Calculated properties

We ran DFT-HSE06 on GeMoTe3 [R-3] and found that its net magnetic moment is 0.60 μB per atom.
We ran r2SCAN+D3(BJ)-ATM on RbAlBr5Cl [#1] (remark: doubtful: it includes the strain energy of another functional's geometry) and found that its formation energy is -1.44 eV per atom.
When SrIn2O4 [Pnma] (+1.2% uniaxial strain along [001]) is calculated with DFT-r2SCAN, the lattice constant a is 9.812 Å, the lattice constant b is 3.266 Å, the lattice constant c is 11.67 Å, the density is 6.772 g/cm³, the mean distance to the nearest neighbour is 2.232 Å and the shortest distance from In to its first shell of neighbours is 2.162 Å. Experiment gives SrIn2O4 (Pnma) a = 9.809, b = 3.265, c = 11.449 Å (diffraction, on the paper's own axes).
When Cd5S4Te [#119] is calculated with PET-OMAD-S (machine-learned potential), the mean lattice thermal conductivity at 300 K is 4.370 W/(m K), the lattice thermal conductivity across the c axis at 300 K is 5.183 W/(m K) and the mean lattice thermal conductivity at 300 K with a single isotope of each element is 4.472 W/(m K).